Computed values

[AM05] Sc2TaCo (Imm2): computed band gap = 0.0 eV
[rev-vdW-DF2] WSSe (P-6m2), -0.5% biaxial strain in the (0001) plane: computed band gap = 1.0 eV; vs experiment: WSSe (P3m1): optical gap = 1.84 eV (film, 1 layer, photoluminescence band centre)
[SCAN0] SrPbGe2O6 (Fm-3m), +1.5% uniaxial strain along [111], other dimensions held: computed band gap = 2.2 eV
[MGGAC] Co5Si (No. 65), spins ferromagnetic: computed band gap = 0.0 eV
[WC] CaIn2Te4 (I422): computed band gap = 0.7 eV
[MS2] YSF (P63/mmc): computed band gap = 3.0 eV
[MS1] Ga5RhU (No. 123), +2.4% uniaxial strain along [100]: computed band gap = 0.0 eV
[HISS] Rh (Fm-3m), +2% biaxial strain in the (110) plane, other dimensions held: computed band gap = 0.0 eV; vs experiment: unstrained Rh (Fm-3m): band gap = 0 eV (a metal, no gap)